terbium manganite in Pnma by r²SCAN+U -> atomic volume 11.4 A^3/atom; vs expt.: volume 11.49 Å³/atom (diffraction)